DFT results

r²SCAN predicts that a neutral Pd vacancy in B19 TiPd in Pmma (Pd-rich) has a defect formation energy (no ionic relaxation) of 2.67 eV and a net moment change of 0.0 μB.
r²SCAN gives the (101) surface of MoSi2-type Zr2Pd in I4/mmm (ending in half a plane of Pd over Zr) a direction-averaged surface stress (tensile positive) of 1.4 N/m.
r2SCAN+rVV10 predicts that PtTe2Se2 in C2/m has a layer exfoliation energy of 21.7 meV Å⁻², a layer exfoliation energy (ΔE_exf) of 90 meV/atom, a monolayer DOS at EF of 0.19 per eV per atom, a monolayer band overlap of 0.48 eV and a single-layer work function Φ of 4.74 eV.
DD-RSH-CAM gives V_Ca in CaSc2TiO6 in R3 a (3+/4+) thermodynamic transition level above the valence band edge of 1.58 eV, a (3+/4+) thermodynamic transition level below the conduction band edge of 5.07 eV, a (2-/-) thermodynamic transition level above the valence band edge of 2.29 eV and a (2-/-) thermodynamic transition level below the conduction band edge of 4.36 eV.
DD-RSH-CAM gives H_i in RhSbAs in P21/c a (0/+) thermodynamic transition level above the valence band edge of 0.37 eV and a (0/+) thermodynamic transition level below the conduction band edge of 0.00 eV.
r2SCAN with HSE06 band edges predicts that V on Cu's site in CuBeGaSe3 in Cm (in the growth that favours it most) (remark: further charges may be stable) has an E_form at the VBM (q = +2) of 0.78 eV, an E_form at the VBM (q = +1) of 0.84 eV, an E_form at the VBM (q = 0) of 2.19 eV, an E_form at the VBM (q = -1) of 4.01 eV and an E_form at the VBM (q = -2) of 5.76 eV.
r2SCAN+rVV10 with HSE06 band edges predicts that V_Al in InAlTe3 in Cc (in the growth regime where the defect forms most readily) has an energy of defect formation with the Fermi level at the gap centre of 1.05 eV.
In experiments on La2O2Te (I4/mmm), the volume is 22.13 Å³/atom (diffraction). r²SCAN gives La2O2Te in I4/mmm a V/N of 22.5 Å3/atom.